DFT results

HSE06@PBE run on Ag1 Cl2 Li1 (R-3m, no. 166), -0.8% uniaxial strain along [1-100] finished: theoretical energy gap = 4.1 eV
PW91 run on Al3 As2 P1 (P3m1, no. 156), on the lattice of Ga3PAs2 finished: theoretical energy gap = 1.4 eV
GW (G₀W₀@PBEsol) run on Li2TiO3 (Immm) finished: theoretical energy gap = 4.0 eV
HSE06@PBE run on ordered Mg0.75Zn0.25O (Pm-3m, no. 221) finished: theoretical energy gap = 4.2 eV
PBE0+D3(BJ) run on Cd5S4Se (R3m) finished: theoretical energy gap = 2.3 eV
GGA-PBEsol run on SbNbO4 (Pnna) finished: theoretical energy gap = 2.4 eV [experiment: SbNbO4 (Pna21): band gap 3.12 eV (powder)]
PBE0 run on zinc blende InSb finished: theoretical energy gap = 0.7 eV [experiment: band gap 0.17 eV (ZnS type, 298 K)]
GW (G₀W₀@PBE) run on Te1 Zn1 (F-43m, no. 216) finished: theoretical energy gap = 1.9 eV [experiment: band gap 2.3 eV (zincblende)]
LDA run on Ge1 S1, ultrathin sheet finished: theoretical energy gap = 1.2 eV
GFN1-xTB (tight binding) run on columbite TiO2 finished: theoretical energy gap = 2.0 eV [experiment: TiO2 (Pbcn): band gap 3.18 eV (powder, nanostructure, valence-loss EELS and UV-VIS diffuse reflectance)]
revTPSS run on C4 Nb1 Zr3 (R-3m, no. 166), +2% biaxial strain in the (0001) plane finished: theoretical energy gap = 0.0 eV
PBE+D3(BJ) run on NbMo3S3Se2Te3 (Pm), +2.25% uniaxial strain along [100], other dimensions held finished: theoretical energy gap = 0.0 eV
LDA run on PbSiC2 (Pmm2), at 1.5 GPa finished: theoretical energy gap = 0.0 eV
HSE run on Na2LiSc3S6 (P2/m) finished: theoretical energy gap = 1.0 eV
PBE0 run on ZrHf2S4Se2 (P3m1), +1% biaxial strain in the (0001) plane finished: theoretical energy gap = 2.0 eV
revPBE run on Cu2TeSe (P3m1) finished: theoretical energy gap = 0.0 eV